First-principles data

Sr2ZrVO6 (space group P4/mmm), +1.5% biaxial strain in the (001) plane by GGA-PBE -> calculated band gap 0.00 eV
1T-HfS<sub>2</sub> (space group No. 164) by GGA-PBE -> calculated minimum vertical band gap 1.778 eV
CdMnTe<sub>2</sub> (space group No. 123), lattice fixed to that of CdZnTe<sub>2</sub> by GGA-PBE -> calculated band gap 0.00 eV [lab value: unstrained CdMnTe2 (alloy, F-43m): band gap = 2.1 eV (293 K, optical absorption edge)]
BrPSbTl (space group No. 160) by GGA-PBEsol -> unit-cell parameter a 3.972 Å, lattice constant c 24.11 Å, mass per unit volume 6.609 g/cm3, mean distance to the closest neighbouring atom 2.876 Å, minimum distance from Tl to its nearest neighbors 3.091 Å, d<sub>max</sub> from Tl to its first coordination shell 3.177 Å
cubic KO<sub>3</sub>Ta by PET-MAD-S 1.6 (machine-learned potential) (remark: without LO-TO splitting) -> highest-frequency Γ mode without LO–TO splitting 487 cm^-1 [lab value: highest zone-centre phonon = 546 cm⁻¹ (single crystal, 300 K, hyper-Raman scattering)]
SbTe (space group No. 225), R-3m before relaxation by LDA -> E − E(P-3m1) 107.4 meV atom⁻¹
GeMn (space group No. 198), +1.5% equibiaxial strain in (001), other strain components zero by GGA-PBEsol -> total magnetic moment per atom 0.98 μB/atom [lab value: unstrained GeMn (B20, P213): saturation moment per atom = 0.95 μB (in a saturating field, 5 K, approximate; field-induced technical saturation above about 13 T, helimagnet, magnetization curves)]
GeHfO<sub>8</sub>SiTi (space group No. 119) by SevenNet-0 (machine-learned potential) -> arithmetic mean of the Voigt and Reuss shear moduli 77.84 GPa, modulus of elasticity (Hill average) 207.6 GPa, C<sub>11</sub> 341.8 GPa, C<sub>12</sub> 92.73 GPa, C<sub>13</sub> 146.2 GPa, C<sub>33</sub> 446.9 GPa
O<sub>4</sub>SiZr (space group No. 4) by r²SCAN (remark: doubtful: it includes the strain energy of another functional's geometry) -> ΔH<sub>f</sub> -3.26 eV atom⁻¹ [lab value: O4SiZr (zircon, I41/amd): formation enthalpy = -2035.5 kJ/mol (298 K, drop solution calorimetry)]
HfZn<sub>3</sub> (space group No. 221) by LDA -> K<sub>0</sub> 133 GPa
InMn<sub>2</sub>O<sub>4</sub> (space group No. 227) by r²SCAN -> calculated gap between occupied and unoccupied bands at the sampled k-points (may overestimate the band gap, reported as 0 below 0.1 eV) 0.00 eV
InPS<sub>4</sub> (space group No. 82) by r²SCAN -> C<sub>33</sub> 35.15 GPa, C<sub>44</sub> 20.46 GPa, ν<sub>H</sub> 0.252, polycrystalline longitudinal elastic wave velocity v<sub>l</sub> 3.614 km s⁻¹, polycrystalline transverse sound velocity 2.081 km s⁻¹, Debye temperature Θ<sub>D</sub> from the average sound velocity 235.5 K [lab value: C33 = 40.56 GPa (Brillouin scattering), C44 = 22.8 GPa (Brillouin scattering)]
Al<sub>2</sub>Co (space group No. 164) by PET-OMat-S (machine-learned potential) (remark: without LO-TO splitting) -> highest-frequency Γ mode without LO–TO splitting 344 cm^-1
HfMn<sub>2</sub>O<sub>9</sub>Sr<sub>3</sub> (space group No. 99) by r2SCAN+rVV10 -> total magnetic moment per atom 0.00 μB/atom
D023 InPd<sub>3</sub>, I4/mmm (form 1) before relaxation by r²SCAN -> atomic volume 16.0 Å3/atom
Ga<sub>4</sub>Se<sub>3</sub>Te (space group No. 156), [11-20] axis strained uniaxially by +2.4% by PBE+D3(BJ) -> atomic volume 26.3 Å3/atom
α-GeTe, under biaxial strain of +1.6% in the (11-20) plane by CHGNet 0.3.0 (machine-learned potential) (remark: doubtful) -> atomic volume 27.3 Å3/atom [lab value: unstrained GeTe (Fm-3m): volume = 27.16 Å³/atom (diffraction)]
CuIrPtRu (space group No. 99) by GGA-PBEsol -> DOS within ~0.2 eV of E<sub>F</sub> 0.661 states/eV per atom, avg. Fermi velocity v<sub>F</sub> 4.870 10⁵ m/s, ħω_p (directional average) 5.892 eV, in-plane Drude plasma frequency 6.273 eV, ħω_p,c 5.042 eV, direction-averaged resistivity scaling figure of merit (ρ<sub>0λ</sub>) 7.901 10⁻¹⁶ Ω m²
AgIn<sub>6</sub>Ni<sub>3</sub> (space group No. 156), under biaxial strain of -2.4% in the (11-20) plane by GGA-PBEsol -> unit-cell parameter a 4.382 Å, lattice constant c 10.50 Å, mass per unit volume 9.047 g/cm3, mean distance to the closest neighbouring atom 2.572 Å, minimum distance from Ag to its nearest neighbors 2.723 Å, d<sub>max</sub> from Ag to its first coordination shell 3.028 Å
Heusler Co<sub>2</sub>GaMn by GGA-PBEsol -> Debye temperature Θ<sub>D</sub> from the average sound velocity 483.4 K [lab value: Debye temperature = 360 K (L21 full Heusler, single crystal, calorimetric, specific heat)]
CdO<sub>3</sub>Sn (space group No. 12), -2.4% equibiaxial strain in (100), other strain components zero by GGA-PBEsol -> E(ε) − E(0) 11.84 meV atom⁻¹, avg. in-plane stress (+ = tension) -5.848 GPa
Ag<sub>3</sub>InO<sub>2</sub> (space group No. 166) by MACE-MPA-0 (machine-learned potential) -> C<sub>11</sub> 30.43 GPa, C<sub>12</sub> 27.25 GPa, C<sub>13</sub> 36.11 GPa, C<sub>33</sub> 65.25 GPa, C<sub>44</sub> -0.68 GPa
Co<sub>2</sub>Ge<sub>4</sub>PdRu (space group No. 6) by PET-OMat-S (machine-learned potential) -> K<sub>0</sub> 148 GPa
Ba<sub>2</sub>BiNbO<sub>6</sub> (space group No. 25) by r²SCAN -> calculated minimum vertical band gap 2.568 eV [lab value: Ba2BiNbO6 (double perovskite, R-3): smallest direct gap = 3.24 eV (film, UV-vis transmission and reflection)]
CdI2-type MgI2 (space group P-3m1) by PBEsol+D3 -> atomic volume 33.2 Å3/atom [lab value: volume = 34.18 Å³/atom (150 K, diffraction)]
AsGaInSb (space group No. 25) by PET-OMAD-S (machine-learned potential) -> Debye temperature Θ<sub>D</sub> from the average sound velocity 229.1 K
O<sub>6</sub>SnSr<sub>2</sub>Ti (space group No. 123) by rVV10 -> atomic volume 13.1 Å3/atom
ScBiAl2O6 (space group I-42m), at 5 GPa by LDA -> unit-cell parameter a 5.096 Å, lattice constant c 7.366 Å, mass per unit volume 7.013 g/cm3, mean distance to the closest neighbouring atom 1.939 Å, minimum distance from O to its nearest neighbors 1.841 Å, d<sub>max</sub> from O to its first coordination shell 1.870 Å
GeSbScTe<sub>4</sub> (space group No. 160), under biaxial strain of -1% in the (0001) plane by rVV10 -> calculated band gap 0.00 eV
Ge<sub>8</sub>S<sub>3</sub>Se<sub>3</sub>Te<sub>2</sub> (space group No. 6) by HSE06@PBE -> calculated minimum vertical band gap 0.666 eV
C<sub>3</sub>Si<sub>5</sub> (space group No. 215), +3% equibiaxial strain in (001), other strain components zero by PET-OMat-S (machine-learned potential) (remark: without LO-TO splitting) -> highest-frequency Γ mode without LO–TO splitting 645 cm^-1
Fe2SeTe (space group P4/nmm), +3% uniaxial strain along [110], other dimensions held by PBE+D3(BJ) -> mean distance to the closest neighbouring atom 2.436 Å, minimum distance from Fe to its nearest neighbors 2.394 Å, d<sub>max</sub> from Fe to its first coordination shell 2.586 Å